Simulation summary

orthorhombic LiLuO$_2$ (Pnnm, #58) by HSE06 -> calculated minimum vertical gap between the valence and conduction bands 6.14 eV, theoretical density 7.72 g/cm³
orthorhombic TlLuSb$_2$O$_8$ (Imm2, #44) by r2SCAN+rVV10 -> calculated minimum vertical gap between the valence and conduction bands 1.04 eV
trigonal Ca$_6$PbSn$_2$ (P-3m1, #164) by HSE06 -> calculated minimum vertical gap between the valence and conduction bands 1.04 eV
K2MnIO6 (I4/mmm) by HSE06 -> calculated minimum vertical gap between the valence and conduction bands 1.75 eV
tetragonal BaCoF$_4$ (I4$_1$/a, #88) by PBE+U -> calculated minimum vertical gap between the valence and conduction bands 4.05 eV
tetragonal Co$_2$(PO$_4$)F (I4$_1$/amd, #141) by r2SCAN+U -> calculated minimum vertical gap between the valence and conduction bands 3.40 eV
cubic Mg$_2$RuH$_6$ (Fm-3m, #225) by PBE -> calculated minimum vertical gap between the valence and conduction bands 3.03 eV
rock-salt BaO (Fm-3m, #225) by HSE06 -> calculated minimum vertical gap between the valence and conduction bands 3.30 eV, theoretical density 6.02 g/cm³, energy above the convex hull of competing phases -498 meV atom⁻¹; vs experimental value: smallest direct gap 3.98 eV (NaCl type, single crystal, 2 K, direct gap at X point), density 5.992 g/cm³ (cubic, single crystal, 298 K)
trigonal LiScTe$_2$ (P-3m1, #164) by HSE06 -> calculated minimum vertical gap between the valence and conduction bands 2.10 eV
cubic Hg$_5$As$_2$ (I2$_1$3, #199) by HSE06+D3 -> calculated minimum vertical gap between the valence and conduction bands 1.20 eV, theoretical density 9.20 g/cm³
CrTaO4 (Cmmm) by PBE -> calculated minimum vertical gap between the valence and conduction bands 0.19 eV; vs experimental value: CrTaO4 (alloy, P42/mnm): band gap 2.82 eV (UV-vis diffuse reflectance)
tetragonal Be$_2$BPN$_4$ (I-42m, #121) by HSE06 -> calculated minimum vertical gap between the valence and conduction bands 4.82 eV
trigonal Li$_2$TiN$_2$ (P-3m1, #164) by PBE -> calculated minimum vertical gap between the valence and conduction bands 1.48 eV
NaHSO4·H2O (Cc) by HSE06 -> calculated minimum vertical gap between the valence and conduction bands 7.57 eV
FeTa2Se6 (P63/mcm) by HSE06 -> calculated minimum vertical gap between the valence and conduction bands 1.63 eV
KSb2F11 (P-1) by HSE06 -> calculated minimum vertical gap between the valence and conduction bands 6.94 eV
tetragonal PbF$_3$ (P4$_2$/mcm, #132) by HSE06 -> calculated minimum vertical gap between the valence and conduction bands 3.21 eV
triclinic Mg$_4$S$_5$O$_{18}$ (P-1, #2) by r2SCAN+rVV10 -> calculated minimum vertical gap between the valence and conduction bands 3.64 eV
monoclinic LiP (P2$_1$/c, #14) by HSE06 -> calculated minimum vertical gap between the valence and conduction bands 1.80 eV
orthorhombic BiCuS$_2$ (Cmc2$_1$, #36) by HSE06 -> calculated minimum vertical gap between the valence and conduction bands 1.67 eV; vs experimental value: BiCuS2 (Pnma): band gap 1.65 eV
hexagonal LiSrBi (P6$_3$/mmc, #194) by r²SCAN -> calculated minimum vertical gap between the valence and conduction bands 1.24 eV
orthorhombic LuFeO$_3$ (Fddd, #70) by r2SCAN+U -> calculated minimum vertical gap between the valence and conduction bands 2.32 eV; vs experimental value: LuFeO3 (Pnma): optical gap 2.06 eV (taking the gap as direct, at an unstated temperature, from a Tauc plot of absorbance, on a powder)
tetragonal CaAg$_4$SnTe$_4$ (P4mm, #99) by HSEsol -> calculated minimum vertical gap between the valence and conduction bands 0.54 eV, theoretical density 7.13 g/cm³, energy above the convex hull of competing phases 25 meV atom⁻¹
hexagonal RbAgS (P6$_3$/mmc, #194) by HSE06 -> calculated minimum vertical gap between the valence and conduction bands 1.43 eV